DFT results

According to PBEsol, GaAlSb2 (P3m1, No. 156) (remark: doubtful: the gap is so narrow that the bands may be inverted) has a hole effective mass m_h* harmonically averaged over directions of 0.085 mₑ.

At the r2SCAN level, HfW2CN2 (P3m1) (at 12 GPa) shows a volume per atom of 10.4 Å³/atom.

According to PBE, AlTaO4 (Cmmm, No. 65) ((100) in-plane biaxial strain of +1%) has a volume per atom of 10.8 Å³/atom. In the lab, unstrained AlTaO4 (C2/m) shows a volume of 11.73 Å³/atom (diffraction).

At the PET-MAD-S 1.6 (machine-learned potential) level, In3GaN3As (Pm, No. 6) ([100] axis strained uniaxially by -1.2%) shows a volume per atom of 17.0 Å³/atom.

At the rSCAN level, LaTaO4 (P-4m2, No. 115) shows an average electron effective mass of 0.85 mₑ.

At the GFN1-xTB (tight binding) level, Al6P2As3Sb (Cm, No. 8) ([001] axis strained uniaxially by -0.8%) shows an energy relative to the unstrained structure of 0.519 meV/atom and a uniaxial stress σ (positive in tension) of -0.951 GPa.

At the r2SCAN level, CoNiSi4 (Imma, No. 74) shows a volume per atom of 12.6 Å³/atom.

At the LDA level, B2 PdMg shows a DOS near E_F (about ±0.2 eV) of 0.422 states/eV per atom and a Fermi-surface average of v_F of 6.413 10⁵ m/s.